DFT results

Within vdW-DF2, a two-dimensional structure of NbSe2 is found to have a near-Fermi-level density of states (DOS, window half-width ≈ 0.2 eV) of 1.128 states/eV per atom.
C3Si2 [R3m, no. 160] (ε_biax = +1% in the (0001) plane) was studied in MEAM (force field), where its strain energy equals 2.690 meV atom⁻¹ and its avg. in-plane stress (+ = tension) equals 4.839 GPa.
Within PBEsol, WTiO4 [Cmmm, no. 65] is found to have a near-Fermi-level density of states (DOS, window half-width ≈ 0.2 eV) of 0.584 states/eV per atom, a G_VRH of 112.5 GPa and an E_Hill of 294.3 GPa.
Within PBEsol, Sc4N3F3 [C2, no. 5] (+1% uniaxial strain parallel to [100]) is found to have a volume per atom of 12.7 Å³/atom.
Within GW (G0W0@PBE), KAuS [Cmcm, no. 63] (-2.4% uniaxial strain parallel to [001]) is found to have a theoretical lowest direct bandgap of 3.360 eV.
Au2ZnSiSe4 [I-4] was studied in r2SCAN (remark: doubtful: the gap is so narrow that the bands may be inverted), where its electron band mass equals 0.05 m_e.
GaScAl2O6 [R3, no. 146] (ε_biax = -2.25% in the (0001) plane) was studied in PET-MAD-S 1.6+D3(BJ) (machine-learned potential), where its volume per atom equals 9.2 Å³/atom.
Within Vashishta (force field), ZB InP (-3% uniaxial deformation along [110], cell otherwise fixed) is found to have a strain energy of 8.655 meV atom⁻¹ and a uniaxial stress (+ tensile, − compressive) of -3.729 GPa.
Sc4InAlN6 [C2/m, no. 12] (+1% uniaxial strain parallel to [001]) was studied in PBE (remark: doubtful), where its static dielectric constant κ equals 53.4.
delta-TiN (+1% uniaxial strain parallel to [001]) was studied in GFN1-xTB (tight binding), where its lowest ω_opt(Γ) (< 0 if imaginary) equals 264.0 1/cm.
As measured, unstrained BN (zinc blende (cubic), F-43m) has a highest zone-centre phonon of 1056 cm⁻¹ (Raman scattering). Within PBEsol, zinc-blende BN (+1.5% uniaxial strain parallel to [111]) (remark: without LO-TO splitting) is found to have a highest-frequency Γ mode without LO–TO splitting of 1049 1/cm.
HfNbCrN3 [P3m1] was studied in r2SCAN (remark: doubtful: it includes the strain energy of another functional's geometry), where its E_f equals -1.30 eV per atom.
Co2Rh [I4/mcm] was studied in vdW-DF-C09, where its theoretical band-gap energy equals 0.00 eV.
HfOs [Pm-3m] (-1% biaxial strain in the (111) plane) was studied in MACE-MPA-0 (machine-learned potential), where its lowest ω_opt(Γ) (< 0 if imaginary) equals 136.8 1/cm.
SnSi3 [P3m1] was studied in r2SCAN, where its theoretical band-gap energy equals 0.00 eV.
AlB5N6 [Amm2, no. 38] was studied in PET-OMat-S+D3(BJ) (machine-learned potential), where its E_f equals -1.07 eV per atom.
CoZnO2 [P3m1, no. 156] (P3m1 chemical order, 50% hetero-pairs) was studied in PBE+U, where its magnetic moment equals 0.75 μB/atom.
Within LDA, Cd2SeTe [R3m, no. 160] is found to have a volume per atom of 29.7 Å³/atom.
AsTaO4 [Cmmm, no. 65] (P = 1.5 GPa) was studied in PET-OMAD-S+D3(BJ) (machine-learned potential), where its volume per atom equals 11.8 Å³/atom.
Within PBE, Ni2Si [I4/mmm] (on the lattice of Pt2Si) is found to have a magnetic moment of 0.00 μB/atom.
In2SeS [P21/m, no. 11] was studied in LDA, where its volume per atom equals 23.3 Å³/atom.
Sc2AlN3 [I4/mmm, no. 139] was studied in LDA (remark: doubtful: the gap is so narrow that the bands may be crossed or inverted), where its theoretical band-gap energy equals 0.06 eV.
In2NAs [Pmn21, no. 31] ((001) plane strained biaxially by +3.6%, remaining dimensions unchanged) was studied in TPSS, where its theoretical band-gap energy equals 0.00 eV.
Experimentally, BaMnSb2 (I4/mmm) has an ordered moment of 3.95 μB (for Mn, at 4 K, by neutron diffraction, on a single crystal). BaMnSb2 [I4/mmm, no. 139] (ε_biax = +1% in the (001) plane) was studied in PBE, where its maximum atom-resolved spin moment equals 3.807 Bohr magnetons, its strain energy equals 1.428 meV atom⁻¹ and its avg. in-plane stress (+ = tension) equals 0.740 GPa.
Experiment gives CuCl (F-43m) a volume of 19.90 Å³/atom (diffraction). Within r2SCAN, zinc-blende CuCl [F-43m, no. 216] is found to have a volume per atom of 19.3 Å³/atom.
NbMoSe4 [P-6m2, no. 187] was studied in LDA, where its near-Fermi-level density of states (DOS, window half-width ≈ 0.2 eV) equals 0.472 states/eV per atom.
Within PBE, MgCu2O3 [Cmc21, no. 36] is found to have an E_f of -1.19 eV per atom.
A two-dimensional structure of Ga4TeSe2S was studied in PBE+D4 (remark: doubtful), where its valence band maximum below the vacuum level equals 5.17 eV.
L12 MnPt3 [Pm-3m, no. 221] was studied in r2SCAN+rVV10, where its lowest ω_opt(Γ) (< 0 if imaginary) equals 121.8 1/cm.
Within PBE+U, CuFeHf2O6 [R3, no. 146] is found to have a maximum atom-resolved spin moment of 4.270 Bohr magnetons.
Experiment gives unstrained Cu2O (Pn-3m) a highest zone-centre phonon of 79 meV (Γ4- (Γ15-) mode). cuprite (Cu2O) (+1% uniaxial strain parallel to [111]) was studied in PET-OMat-S (machine-learned potential) (remark: without LO-TO splitting), where its highest-frequency Γ mode without LO–TO splitting equals 621 1/cm.
TaWRu3Co3 [P4mm] was studied in MACE-MPA-0 (machine-learned potential), where its elastic stiffness coefficient c44 equals 163.2 GPa, its Poisson's ratio (Hill) equals 0.296, its polycrystalline longitudinal sound velocity equals 5.838 km s⁻¹, its transverse elastic wave velocity in the polycrystal equals 3.141 km s⁻¹ and its ΘD (elastic) equals 439.1 K.